First-principles data

Co3PtGeSi3 (R3), -1.2% biaxial strain in the (0001) plane by PET-MAD-S 1.6 (machine-learned potential) -> energy relative to the unstrained cell 2.284 meV/atom, mean in-plane stress, positive in tension -2.724 GPa
tetragonal Ge₅S₂SeTe₂ (I4mm) by optB88-vdW -> hole mass (harmonic mean over directions) 0.228 m_e
monoclinic LaYCo₄P₄ (C2/m), -1% biaxial strain in the (001) plane by GGA-PBE -> net magnetic moment 0.29 μB per atom
orthorhombic Fe₄Co₂PtNi (Amm2), -3.6% uniaxial strain along [100] by GGA-PBEsol -> theoretical band gap 0.00 eV
Re₂SSe₃, freestanding sheet by PBE+SOC (remark: doubtful) -> work function 4.44 eV
seifertite (SiO2) (Pbcn), at 8 GPa by GGA-PBE -> volume 7.8 Å³ per atom [expt.: SiO2 (P3121) at ambient pressure: volume = 12.62 Å³/atom (diffraction)]
trigonal GeSi₄C₅ (P3m1), on the lattice of SnSi4C5 by PBE0@PBE -> theoretical band gap 3.12 eV
orthorhombic Ti₂NbMoAl₁₂ (Pmmm), -1.5% biaxial strain in the (100) plane, other dimensions held by GGA-PBEsol -> density of states within about 0.4 eV of the Fermi level 0.300 states/eV per atom, energy relative to the unstrained cell 7.077 meV/atom, mean in-plane stress, positive in tension -4.830 GPa
BSb, sheet by LDA (VWN) -> theoretical band gap 0.33 eV
monoclinic In₃GaN₄ (Cm) by GGA-PBE (remark: without LO-TO splitting) -> highest zone-center phonon frequency 581 cm⁻¹
trigonal Pr₂O₃ (P3̄m1), +1% uniaxial strain along [0001], other dimensions held by HSE -> net magnetic moment 0.80 μB per atom
Li2SnWS6 (R3) by GGA-PBEsol -> volume 21.1 Å³ per atom
monoclinic MoSeS (C2/m), +1% biaxial strain in the (100) plane by LDA -> hole mass (harmonic mean over directions) 0.739 m_e, energy relative to the unstrained cell 2.981 meV/atom, mean in-plane stress, positive in tension 2.560 GPa
cubic La₂FeAlO₆ (Fm3̄m), at 7.5 GPa by PBEsol+U -> largest spin moment on one atom 3.878 μB
Hf2SSeTe2 (Cm), -2% biaxial strain in the (100) plane by PBE+D3(BJ) -> longest distance from Hf to its first shell of neighbours 2.873 Å, strain normal to the (100) plane 0.891 %
triclinic Ag₂CrSnO₅ (P1) by r²SCAN -> net magnetic moment 0.22 μB per atom